- tetragonal In2SnTe [#122]: DFT-PBEsol heat of formation -0.10 eV per atom
- orthorhombic Cs2PdF3Cl [#38]: vdW-DF2 average volume per atom 27.3 Å³ per atom
- monoclinic Pt2Ni3B2 [#12]: DFT (r2SCAN) a-axis lattice constant 8.016 Å, b-axis lattice constant 3.022 Å, lattice constant c 6.556 Å, density 13.30 g/cm3, ⟨dNN⟩ 2.095 Å, β (conventional cell) 112.4 degrees
- FePdNi [P-6m2]: MACE-MPA-0 (machine-learned potential) Hill-averaged shear modulus GH 66.02 GPa, E_VRH 174.2 GPa, E − E(C2/m) 64.34 meV/atom, Poisson's ratio from the Hill-averaged bulk and shear moduli 0.320, polycrystalline longitudinal sound velocity 5.169 km/s, polycrystalline shear wave velocity 2.662 km/s
- monoclinic SrPb4O5 [#12]: hybrid DFT (HSE06) calculated energy gap 1.24 eV
- rhombohedral W3VCrN5 [#160], pressure: 4.5 GPa: HSE12s (remark: not the ground state) maximum spin magnetic moment on a single atom 2.602 μ_B
- tetragonal MoFe2Pt3 [#123], biaxial ε∥ = -1.6%, (001) plane: DFT (r2SCAN) magnetic moment per atom 1.21 μB/atom
- orthorhombic carbon ditelluride (CTe2) [#64]: rVV10 calculated energy gap 0.30 eV
- tetragonal Ni2C [#136]: DFT (r2SCAN) calculated energy gap 0.00 eV
- CeRuCo [Imma]: PET-OMat-S (machine-learned potential) (remark: without LO-TO splitting) highest Γ-point phonon frequency 256 cm-1
- monoclinic CsTiSe2 [#15]: WC maximum spin magnetic moment on a single atom 1.034 μ_B
- triclinic CrAs2S4 [#2]: DFT-PBEsol density 4.145 g/cm3, ⟨dNN⟩ 2.421 Å, a-axis lattice constant 6.926 Å, b-axis lattice constant 6.960 Å, lattice constant c 7.105 Å, mean bond length between the As site and its 9 nearest neighbours 2.846 Å
- cubic trimanganese silicide (Mn3Si) [#225], [111] axis strained uniaxially by -0.5%: rSCAN magnetic moment per atom 0.74 μB/atom
- monoclinic gold(III) chloride (AuCl3) [#14]: r2SCAN+D3(BJ) (remark: doubtful: two programs disagree under rev-vdW-DF2) b-axis lattice constant 10.95 Å; vs lab value: a = 6.57, b = 11.04, c = 6.44 Å (X-ray cell quoted from Acta Cryst. 11, on the paper's own axes)
- tetragonal Fe4CoGa5 [#123], biaxial ε∥ = -2%, (001) plane: SevenNet-l3i5 (machine-learned potential) strain energy Es 2.354 meV/atom, ⟨σ∥⟩ (tension positive) -1.405 GPa
- trigonal AlSnSb [#164]: DFT (r2SCAN) calculated energy gap 0.59 eV